α-cristobalite GeO2, under biaxial strain of -1.5% in the (100) plane, other dimensions fixed by DFT-PBEsol → total (electronic + ionic) dielectric constant 5.9 [measured: unstrained GeO2 (P42/mnm): static permittivity 14.5 (single crystal, in the basal plane, infrared reflectance)]
Mg2Rh3In (Cmmm), -2.25% strain applied along the [100] axis by DFT-HSE06 → softest optical mode frequency at q = 0 (negative if unstable) 95.84 cm^-1
Rb2H2Se (C2/c) by DFT-r2SCAN (remark: doubtful) → hole conductivity effective mass (directional harmonic mean) 3.111 m0
Pt2Mo-type MoNi2 by OFR2 → average volume per atom 11.9 Å^3/atom
Y2Sc2AlN5 (R3m) by DFT-PBEsol → single-crystal elastic constant C44 129.0 GPa, Voigt-Reuss-Hill Poisson ratio ν_VRH 0.238, polycrystalline longitudinal sound velocity 8.404 km s⁻¹, transverse acoustic velocity v_T in polycrystalline form 4.931 km s⁻¹, elastic Debye temperature θ_D 714.2 K
Ga2PBi (P-4m2) by DFT-PBEsol → softest optical mode frequency at q = 0 (negative if unstable) 48.44 cm^-1, direction-averaged lattice contribution to the thermal conductivity at 300 K 9.489 W m-1 K-1, c-axis phonon thermal conductivity κ_ph at T = 300 K 8.422 W m-1 K-1, lattice thermal conductivity (κ_xx + κ_yy + κ_zz)/3 at 300 K with one isotope per element 9.588 W m-1 K-1
TiNbMoAl (P4mm) by LAK → density of electronic states g(E) within roughly 0.2 eV on either side of the Fermi level 0.469 states/eV per atom, average Fermi velocity 2.813 10⁵ m/s
In3GaP3As (Cm), under biaxial strain of +2.4% in the (001) plane, other dimensions fixed by DFT-HSE06 → average nearest-neighbor distance 2.521 Å, minimum first-shell coordination distance d_min of In 2.564 Å, first-shell In bond distance (max.) 2.665 Å
V2TaMoSi4 (Pmm2) by DFT-PBEsol → formation enthalpy -0.35 eV per atom
Mn2InP2 (Cmmm), with the lattice vectors of Mn2InB2 by DFT-PBEsol → density of electronic states g(E) within roughly 0.2 eV on either side of the Fermi level 0.530 states/eV per atom
HfLi (P4/nmm) by DFT-r2SCAN → ρ(300 K) 33.8 micro-ohm cm
CaSc2Ru (P4/mmm) by DFT-HSE06 (remark: without LO-TO splitting) → highest Γ-point phonon frequency 302 cm^-1
Hf3VP4 (P3m1) by PET-OMat-S (machine-learned potential) → average volume per atom 17.0 Å^3/atom
Ca2InGaN2 (P4mm), 3 GPa by r2SCAN+SOC → average volume per atom 16.4 Å^3/atom
V (P6/mmm) by DFT-PBEsol (remark: without LO-TO splitting) → highest Γ-point phonon frequency 268 cm^-1
La2Pt2Mg (Immm) by DFT-HSE06 → density of electronic states g(E) within roughly 0.2 eV on either side of the Fermi level 0.464 states/eV per atom, G_H 30.64 GPa, VRH-averaged elastic modulus E 81.85 GPa, Voigt-Reuss-Hill Poisson ratio ν_VRH 0.336, polycrystalline longitudinal sound velocity 3.585 km s⁻¹, transverse acoustic velocity v_T in polycrystalline form 1.783 km s⁻¹